{"formula": "PbWO4-III", "sg": "P21/c", "xc": "HSE06 hybrid DFT", "theoretical band-gap energy [eV]": 4.2, "measured": "PbWO4 (I41/a): band gap 4.7 eV (thermoluminescence and photocurrent)"}
{"formula": "MoLiOCl2F3", "sg": "C2/m, #12", "xc": "rev-vdW-DF2", "V/N [Å^3/atom]": 20}
{"formula": "Ti-Zn-Al compound Ti6ZnAl2", "sg": "I4/mmm, #139", "case": "ISPIN = 1", "xc": "r2SCAN+rVV10", "V/N [Å^3/atom]": 16}
{"formula": "LaCu2CmO4", "sg": "R-3m, #166", "xc": "r2SCAN+U", "bulk modulus B [GPa]": 111}